According to DFT (PBEsol), VCoSi (space group Amm2) (-1.5% biaxial strain in the (001) plane) has a volume of 11.2 Å³ per atom. Measurements on unstrained VCoSi (Pnma) find a volume of 12.23 Å³/atom (293 K, diffraction).
At the r2SCAN meta-GGA level, barium manganese antimonide (BaMnSb2) (space group I4/mmm, tetragonal) (ε_[110] = -0.75%, uniaxial) shows a lattice constant a of 4.465 Å, a lattice constant c of 24.80 Å, a density of 5.855 g/cm³, a mean distance to the nearest neighbour of 3.062 Å, a shortest distance from Mn to its first shell of neighbours of 2.767 Å and a longest distance from Mn to its first shell of neighbours of 2.767 Å. When unstrained BaMnSb2 (D023, I4/mmm) is measured, a = 4.53, c = 24.34 Å.
According to MACE-MPA-0 (machine-learned potential), TaNb2C3 (space group P-3m1) (+0.8% biaxial strain in the (0001) plane) has a volume of 11.5 Å³ per atom.
According to DFT (PBEsol), cubic CaTiO3 (space group Pm-3m) has a volume of 11.4 Å³ per atom. In experiments on CaTiO3 (Pnma), the volume is 11.17 Å³/atom (diffraction).
According to MACE-MPA-0 (machine-learned potential), barium hafnium oxide (BaHf2O5) (space group C2/m, monoclinic) (ε_[010] = +2.25%, uniaxial) has a volume of 15.4 Å³ per atom.
At the HSE06@PBE level, InGa2BP4 (space group P3m1, trigonal) shows a calculated smallest direct gap of 0.827 eV.
According to MACE-MPA-0 (machine-learned potential), Sn2Ge5Si5 (space group P3m1, trigonal) (+3% [11-20] uniaxial strain, lateral dimensions fixed) has an energy relative to the unstrained cell of 7.201 meV/atom and a uniaxial stress, positive in tension of 3.105 GPa.
At the LAK level, SiGe3 (space group P-4m2, tetragonal) shows a calculated smallest direct gap of 1.133 eV.